Calculated properties

Formula, Symmetry, Case, experiment, Theory, Remark, Result
defect chalcopyrite HgGa2Se4, I-4, -, -, PBE, -, conduction-band effective mass 0.11 m_e
YAlO3, R32, -1% uniaxial strain along [0001], "unstrained YAlO3 (Pnma): refractive index = 1.95 (298 K, Ce-activated), size of the birefringence = 0.017 (single crystal, at 589 nm); unstrained YAlO3 (orthorhombic distorted perovskite (Pbnm), Pnma): electronic permittivity = 3.625 (single crystal, along b, 300 K, spectroscopic ellipsometry)", PBEsol, -, lowest zone-centre optic mode frequency (negative when imaginary) 121.9 cm^-1; average electronic part of the relative permittivity 3.978; long-wavelength refractive index n_∞ averaged over polarisation directions 1.994; birefringence Δn (n_e − n_o) -0.086
AlGaIn2O6, "P-6m2, no. 187", "(0001) biaxial strain, ε = +1%", -, HSE06@PBE, -, computed bandgap 3.36 eV
ZnCu6Mg, "P4/mmm, no. 123", "(110) biaxial strain, ε = +1.6%", -, PBEsol, -, volume 12.6 A^3/atom
Ti2ZrO6, "C222, no. 21", -, -, PW91, -, computed E_g (direct) 3.751 eV
wurtzite LiF, P63mc, -, "LiF (NaCl structure, Fm-3m): band gap = 13.6 eV", PBE, -, computed E_g (direct) 7.607 eV
ScInN2, "P3m1, no. 156", under 6 GPa pressure, -, GW (G0W0@PBE), -, computed bandgap 2.30 eV
InBi2SbS6, -, freestanding sheet, -, PBEsol, doubtful, conduction band minimum below the vacuum level 5.21 eV
purple plague (Al2Au), "Fm-3m, no. 225", -, "Debye temperature = 192 K (from 197Au recoil-free fraction, Mössbauer recoil-free fraction)", PBE, -, elastic tensor component C44 49.27 GPa; Poisson's ratio (Voigt–Reuss–Hill average) 0.337; longitudinal wave velocity of the polycrystalline aggregate 4.564 km/s; transverse sound velocity v_t of the polycrystalline aggregate 2.261 km/s; θ_D from the mean sound velocity 285.1 K
Ni2CoFe, "Pmma, no. 51", constrained to the FePtNi2 lattice, -, PBEsol, -, magnetization M 1.46 μ_B/atom
RuCoSi4, R-3m, -, -, PBEsol, -, cell parameter a 3.741 Å; c 20.22 Å; crystal density 5.536 g/cc; average nearest-neighbor distance ⟨d_NN⟩ 2.303 Å
Sn3GeO8, "Immm, no. 71", "(100) biaxial strain, ε = +1%", -, r2SCAN, -, cell parameter a 6.214 Å; unit-cell edge length b 6.686 Å; c 6.699 Å; crystal density 6.644 g/cc; average nearest-neighbor distance ⟨d_NN⟩ 1.974 Å; distance from germanium to the closest atom in its first coordination shell 1.913 Å
Ni5PtMn2, "Pmmm, no. 47", uniaxially strained by +1% along [100], -, PBE, -, DOS near E_F (about ±0.2 eV) 1.040 states/eV per atom; spin polarization near the Fermi level 12.03 %; maximum local spin moment 3.228 μ_B
wurtzite AlAs, P63mc, +0.75% uniaxial strain along [1-100], unstrained AlAs (F-43m): band gap = 2.16 eV (298 K), GW (G0W0@PBEsol), -, computed bandgap 2.25 eV
TaTiGe4, "F222, no. 22", "(100)-plane biaxial strain: +1%, cell clamped out of plane", -, PBE, -, DOS near E_F (about ±0.2 eV) 0.358 states/eV per atom; energy difference ΔE with respect to the unstrained lattice 3.109 meV atom⁻¹; mean biaxial stress (tension positive) 3.222 GPa
SnSe, -, "freestanding sheet, isotropic in-plane strain of +4.8%", -, LDA, without LO-TO splitting, top zone-centre optical mode 211 cm^-1